Computed values

* BaIrIn₂ (Cmcm, No. 63), +0.5% biaxial strain in the (001) plane: DFT (PBEsol) volume per atom 25.2 Å3/atom [measured: unstrained BaIrIn2 (Cmcm): volume = 25.71 Å³/atom (diffraction)]
* MoO2 (Pa-3): DFT (PBEsol) ΔEf -1.76 eV/atom [measured: MoO2 (P21/c): formation enthalpy = -588.9 kJ/mol (298 K)]
* BaPd2Ga (R-3m), -1% biaxial strain in the (0001) plane: r2SCAN meta-GGA electronic density of states near the Fermi level (within about 0.2 eV) 0.453 states/eV per atom, mean Fermi speed 5.351 10⁵ m/s, energy difference ΔE with respect to the unstrained lattice 2.244 meV atom⁻¹, average in-plane stress (tensile positive) -1.324 GPa
* Zr₃Bi₂As (Cmcm, No. 63): PET-OMAD-S (machine-learned potential) bulk modulus 101 GPa
* Ga₆AlAsSb₆ (R3m, No. 160): PET-OMAD-S (machine-learned potential) C44 24.27 GPa, VRH Poisson's ratio 0.270, Vickers hardness predicted by an empirical model 4.143 GPa, longitudinal sound speed in the polycrystalline material 4.034 km/s, vt (polycrystal) 2.266 km/s, ΘD (elastic) 247.9 K
* YNiIn (P-62m), +2% biaxial strain in the (10-10) plane: SevenNet-l3i5 (machine-learned potential) energy difference ΔE with respect to the unstrained lattice 4.125 meV atom⁻¹, average in-plane stress (tensile positive) 1.584 GPa
* TiRh₄Al₅ (P4/mmm, No. 123): SCAN electronic density of states near the Fermi level (within about 0.2 eV) 0.319 states/eV per atom
* Ca₈BiPTe₄Br₂ (C222, No. 21): HSE06 hybrid DFT volume per atom 31.0 Å3/atom